Calculations on V_Sb^0 in K3TaSb2O9 (space group P-3m1) (supercell size: 30 atoms, reference: pure elements) with MACE-MPA-0 (machine-learned potential) yield an E_f of 10.92 eV.
Calculations on a neutral O vacancy (site 4 of 6) in Mg2CdZn3O6 (space group P3m1) (36-atom cell) with PBE yield a mean outward NN displacement Δr around the defect of -0.188 Å and a maximum host-atom displacement of 0.311 Å.
Calculations on the (001) TiAl2 surface (space group I41/amd) (slab thickness = 12.0 Å) with LDA yield a density of states within about 0.2 eV of the Fermi energy of 0.460 states/eV per atom.
Calculations on V_As^0 (site 1 of 6) in InAlAs2 (space group P1) (cell size N_atoms = 24) with r²SCAN (remark: doubtful: the moment doesn't fit the electron count, so bands are partly filled on this k-mesh) yield a net spin magnetic moment per cell of 0.887 μ_B and a highest spin moment of any atom of 0.078 μ_B.
With PBE, we obtain for As_Ge in alpha-Ge (dopant: As, 1.85%) a calculated ε(lowest unoccupied) − ε(highest occupied) of 0.000 eV.
Calculations on Ga_Ni (next to 2 Cu and 6 Sn) in Ni2AuCuSn4 (space group P2/m) (1 of 8 replaced) with PBE yield a density of states within about 0.4 eV of the Fermi energy of 0.405 states/eV per atom.
With PBEsol, we obtain for the (11-20) surface of BiSbTe (space group P3m1) (4.4 Å film) a work function of 4.29 eV.
With PBEsol, we obtain for a neutral Sn vacancy in antiperovskite Ca3SnO (space group Pm-3m) (35-atom cell) a mean outward NN displacement Δr around the defect of 0.053 Å and a maximum host-atom displacement of 0.065 Å.
As measured, bulk RuAl2 (Fddd) has a band gap of 0.3 eV (polycrystal, 95% dense, Arrhenius fit of resistivity above 500 K). Calculations on the (10-10) RuAl2 surface (space group P-3m1) (slab thickness = 4.9 Å) with PBE yield a calculated band gap of 0.00 eV.
With PBEsol, we obtain for In_Sn in chalcopyrite-type ZnSnSb2 (1 of 8 replaced) a lattice parameter along the a axis of 6.258 Å, a unit cell dimension c of 12.64 Å, a ⟨dNN⟩ (dopant site, 4-fold coordination) of 2.805 Å and a ΔV_atom/V_atom of -0.489 %.
With vdW-DF-C09, we obtain for AgCu (space group C2/m) a calculated band gap of 0.00 eV.
With PBE, we obtain for B_i^0 in ZrAl3 (space group C2/m) (cell size N_atoms = 32) a maximum host-atom displacement of 0.496 Å.